Formula	Symmetry	Theory	Bulk modulus [GPa]	observed
Nb₃Te₄	P6₃/m, hexagonal	r2SCAN	62	bulk modulus 70 GPa (synchrotron powder X-ray diffraction in a diamond anvil cell)
Hf2Al3C4	P63/mmc	r2SCAN	207	-
Sc4RhCu3	Pmmm	r2SCAN	107	-
K₂Ca₂IrO₆	C2/m, monoclinic	r2SCAN	62	-
Zr3TaN4	Pm-3m	r2SCAN	284	-
Mg₃Cd₂In₆	P1̄, triclinic	r2SCAN+rVV10	40	-
GdAg₃	Pmmn, orthorhombic	r2SCAN	82	-
TbY₂Pd	Pnma, orthorhombic	r2SCAN	54	-
MoSn2	P6222	r2SCAN	126	-
CaHg₃Sn	Pm3̄m, cubic	r2SCAN	44	-
Zr₃Te	I4̄, tetragonal	PBEsol	116	-
Ga₂Si₂O₇	C2/c, monoclinic	r2SCAN	129	-